Computed values

According to r2SCAN+D3(BJ), stibnite-type Bi2S3 (pressurized to 2 GPa) has an atomic volume of 23.8 A^3/atom. Experimentally, Bi2S3 (Pnma) at ambient pressure has a volume of 25.36 Å³/atom (diffraction).
At the PET-MAD-S 1.6 (machine-learned potential) level, KB6 (Pm-3m) shows an atomic volume of 10.7 A^3/atom.
According to DFT-PBEsol, Fe2Pd7 (Fmmm) (FM spin arrangement) has an atomic volume of 14.0 A^3/atom.
At the DFT (LDA) level, In2Se (Fmm2) shows an atomic volume of 26.0 A^3/atom.